antifluorite Li2O, +1.6% (110) biaxial strain by HSE06 -> computed bandgap energy 6.55 eV [expt.: unstrained Li2O (Fm-3m): band gap = 8.0 eV (single crystal)]
YAgSe2 (space group No. 156) by r²SCAN -> mean clamped-ion dielectric constant 6.982, static refractive index n(0) averaged over directions 2.642
CsRbF2 (space group No. 123) by r2SCAN+D4 (remark: doubtful: it includes the strain energy of another functional's geometry) -> E_form -2.83 eV atom⁻¹
Ti2CuGe (space group No. 123), -0.5% (001) biaxial strain by PET-OMat-S (machine-learned potential) (remark: without LO-TO splitting) -> top zone-centre optical mode 316 cm^-1
Zn2Cd3S3Te2 (space group R3m) by r²SCAN -> ρ_calc 5.109 g/cc, mean nearest-neighbour (NN) spacing 2.510 Å, lattice constant a 4.210 Å, c 52.05 Å, Zn-site bond length averaged over the 4 nearest neighbours 2.541 Å
Hf2ZrTaN4 (space group No. 25) by PET-MAD-S 1.6 (machine-learned potential) -> E_form -1.78 eV atom⁻¹
Mg3ZnSn2O8 (space group No. 166) by r²SCAN -> low-frequency dielectric constant 10.3
Cd5S2Te3 (space group No. 44) by PBEsol -> lowest zone-center optical phonon frequency (negative if imaginary) 29.54 cm^-1, mean phonon thermal conductivity κph at a temperature of 300 K 3.355 W/m·K, direction-averaged lattice contribution to the thermal conductivity at 300 K with every element isotopically pure 3.391 W/m·K
TiPtIn (space group No. 194) by PBEsol -> E_form -0.60 eV atom⁻¹
NaBiTi2O6 (space group R3) by MGGAC -> computed bandgap energy 3.27 eV [expt.: Na0.5Bi0.5TiO3 (alloy, R3c): optical gap = 3.03 eV (ceramic, UV-visible)]
Zn2SnS4 (space group No. 121) by r2SCAN+D3(BJ) -> electron effective mass 0.28 m₀
CdHg2ZnTe4 (space group P-4m2), +2% biaxial strain in the (110) plane by PBEsol (remark: without LO-TO splitting) -> top zone-centre optical mode 171 cm^-1
Ag2HgGeS2Te2 (space group No. 42) by PBEsol+D3(BJ) (remark: doubtful: it includes the strain energy of another functional's geometry) -> E_form -0.07 eV atom⁻¹
SrRu2S4O2 (space group C2) by PBEsol -> ρ_calc 4.571 g/cc, mean nearest-neighbour (NN) spacing 2.148 Å, lattice constant a 5.847 Å, b-axis lattice constant 10.13 Å, c 5.538 Å, cell angle beta (conventional cell) 94.92 degrees
V5Al (space group Cmmm), at 10 GPa by r²SCAN -> longest Al–neighbour distance in the first coordination sphere 2.999 Å, ΔV/V -4.974 %
L1₂-ordered Pt3Ag by HSE06 -> mean atomic volume 15.5 Å³ per atom [expt.: volume = 14.83 Å³/atom (diffraction)]
LiYPdSi (space group No. 216) by MACE-MPA-0 (machine-learned potential) -> E_form -0.68 eV atom⁻¹
AuInSTe (space group No. 9) by MACE-MPA-0 (machine-learned potential) -> bulk modulus K 12 GPa
Co2NiIn3 (space group No. 123) by AM05 -> computed bandgap energy 0.00 eV
Cu3WAs2 (space group No. 115) by PET-OMat-S (machine-learned potential) -> mean atomic volume 15.0 Å³ per atom
BaTa2P2 (space group I4/mmm) by PET-OMat-S (machine-learned potential) -> Voigt–Reuss–Hill shear modulus 27.96 GPa, aggregate Young's modulus Y (VRH) 75.07 GPa, elastic tensor component C11 116.9 GPa, elastic tensor component C12 107.1 GPa, elastic tensor component C13 51.97 GPa, elastic tensor component C33 91.54 GPa
rhombohedral Al4C3, +2.4% uniaxial deformation along [11-20] by PET-OMAD-S (machine-learned potential) -> mean atomic volume 11.6 Å³ per atom [expt.: unstrained Al4C3 (R-3m): volume = 11.42 Å³/atom (diffraction)]
sphalerite ZnSe by AFQMC -> cohesive energy of the solid 2.877 eV atom⁻¹ [expt.: cohesive energy = 125 kcal/mol]
YBaCuFeO5 (space group P4mm) by PBEsol (remark: not the ground state) -> lowest zone-center optical phonon frequency (negative if imaginary) 87.47 cm^-1
Na2AcYSe4 (space group No. 10) by PBEsol -> lowest zone-center optical phonon frequency (negative if imaginary) 50.98 cm^-1, mean clamped-ion dielectric constant 5.971, static refractive index n(0) averaged over directions 2.444
TiIrGeSi (space group No. 99), same cell size and shape as RuIrGeSi by SG4 -> DOS near EF (about ±0.2 eV) 0.533 states/eV per atom, mean Fermi speed 3.843 10⁵ m/s
MgZn3S2Se2 (space group No. 166) by MACE-MPA-0 (machine-learned potential) -> mean atomic volume 18.2 Å³ per atom
SrAl2O4 (space group No. 62), P = 10 GPa by r²SCAN -> lowest zone-center optical phonon frequency (negative if imaginary) 114.5 cm^-1, mean clamped-ion dielectric constant 3.396, static refractive index n(0) averaged over directions 1.843 [expt.: SrAl2O4 (P21) at ambient pressure: refractive index = 1.649 (at 589 nm, least principal value)]
Y2ScInN4 (space group No. 65), -1.2% (001) biaxial strain by r²SCAN -> mean atomic volume 13.2 Å³ per atom
CdSe (space group No. 136), sheared by +2.4% between the [110] and [001] axes by bond-order (force field) -> lowest zone-center optical phonon frequency (negative if imaginary) 23.06 cm^-1
In4Al4NAs7 (space group No. 160) by PET-MAD-S 1.6 (machine-learned potential) -> Voigt–Reuss–Hill shear modulus 33.13 GPa, aggregate Young's modulus Y (VRH) 85.39 GPa, elastic tensor component C11 115.6 GPa, elastic tensor component C12 45.79 GPa, elastic tensor component C13 36.58 GPa, elastic tensor component C33 137.8 GPa
ZrCuIn2 (space group No. 123) by PBEsol -> elastic tensor component C13 74.98 GPa, elastic tensor component C33 171.8 GPa, elastic tensor component C44 70.68 GPa, Poisson's ratio νH in the Hill approximation 0.265, speed of sound (longitudinal, polycrystalline) 4.664 km/s, S-wave velocity of the polycrystalline material 2.636 km/s